How well do first-principles methods describe LiPdGa2 (Fm-3m)?

### Volume
| source | value | notes |
|---|---|---|
| PBEsol | 14.07 Å³/atom | calculated |
| MACE-MPA-0 (machine-learned potential) | 14.76 Å³/atom | calculated |
| SevenNet-l3i5 (machine-learned potential) | 14.87 Å³/atom | calculated |
| r2SCAN | 14.24 Å³/atom | calculated |
| PET-OMat-S (machine-learned potential) | 14.71 Å³/atom | calculated |
| r2SCAN+rVV10 | 14.07 Å³/atom | calculated |
| vdW-DF2 | 17.23 Å³/atom | calculated |
| SG4 | 14.04 Å³/atom | calculated |
| PET-OMAD-S (machine-learned potential) | 14.05 Å³/atom | calculated |
| PBE | 14.8 Å³/atom | calculated |
| AM05 | 14.01 Å³/atom | calculated |
| WC | 14.35 Å³/atom | calculated |
| LDA | 13.65 Å³/atom | calculated |
| LAK | 14.97 Å³/atom | calculated |
| measured | 13.87 Å³/atom | diffraction |

### Lattice constant a
| source | value | notes |
|---|---|---|
| PBEsol | 6.084 Å | calculated |
| PBE | 6.187 Å | calculated |
| r2SCAN | 6.108 Å | calculated |
| measured | 6.055 Å | diffraction |